Calculated properties

According to DFT (PBE), a (0001)-oriented surface of tantalum digermanide (TaGe2) (P6_222, No. 180) (9.1 Å thin film) has an E_vac − EF of 4.36 eV.
According to r2SCAN meta-GGA, Hf2Zr2C3N (C2/m, No. 12) (+0.8% biaxial strain in the (10-10) plane, indexed on the ordered cell) has an average DOS within approximately ±0.4 eV of the Fermi level of 0.155 states/eV per atom.
According to DFT (PBEsol), the (110) surface of NiO2 (I4/m) (13.3 Å film) has a mean nearest-neighbor separation of 1.844 Å and a shortest nearest-neighbor distance of 1.802 Å.
According to HSE06@PBE, a (001)-oriented surface of ordered Ge0.5Si0.5O2 (P2_1, No. 4) (21.1 Å thin film) has a calculated direct band gap of 4.574 eV.
At the DFT (PBE) level, Au substituting for Co in Heusler FeCo2Ge (Fm-3m) (1 in 16) shows an energy of substitution of 1.97 eV.
According to DFT (PBEsol), a (11-20)-oriented surface of zirconium molybdenum phosphide (ZrMoP2) (P-6m2, No. 187) (9.9 Å thin film) has an E_vac − EF of 4.01 eV.
According to revPBE, a (010)-oriented surface of FeB-type YNi (8.1 Å thin film) (remark: doubtful: it includes the strain energy of another functional's geometry) has a γ_surf of 1.16 J/m2.
According to PET-OMat-S+D3(BJ) (machine-learned potential), HfSeS (Cm, No. 8) has an enthalpy of formation of -1.52 eV/atom.
At the DFT (PBEsol) level, a vanadium-for-Cr substitution in a sheet of GeCrTe3 (substitution level 1/6) shows a calculated largest gap near EF of 0.315 eV and a calculated energy gap between occupied and unoccupied states of 0.000 eV.
At the optB88-vdW level, Cs2TiBrICl4 (I4mm, No. 107) shows an enthalpy of formation of -2.05 eV/atom.
According to LAK, ordered Ta0.75Nb0.25C (Pm-3m, No. 221) has a cell volume per atom of 11.4 Å3/atom.
At the MS2 level, a (110)-oriented surface of chalcopyrite zinc tin diphosphide (7.9 Å thin film) shows an ionization energy of 5.33 eV. In experiments on ZnSnP2 (I-42d), the ionisation energy is 5.2 eV.
At the SevenNet-0+D3(BJ) (machine-learned potential) level, In3GaSe2S2 (P3m1) shows a C44 of 7.35 GPa.
According to EAM (force field), intermetallic WAu (Pm-3m, No. 221) has a mixing enthalpy (reference states: Au and W, both in space group Im-3m) of 669.9 meV per atom.
At the DFT (PBEsol) level, the (10-10) surface of hcp Pd (P63/mmc) (7.1 Å film) (remark: doubtful: the cells may differ in a second way, such as a distortion that only some of them made, so their differences needn't come from the stated change) shows an average DOS within approximately ±0.2 eV of the Fermi level of 1.994 states/eV per atom.
According to HSE06 hybrid DFT, wurtzite copper monochloride has a calculated energy band gap of 2.38 eV. In the lab, CuCl (F-43m) shows a band gap of 3.4 eV (direct).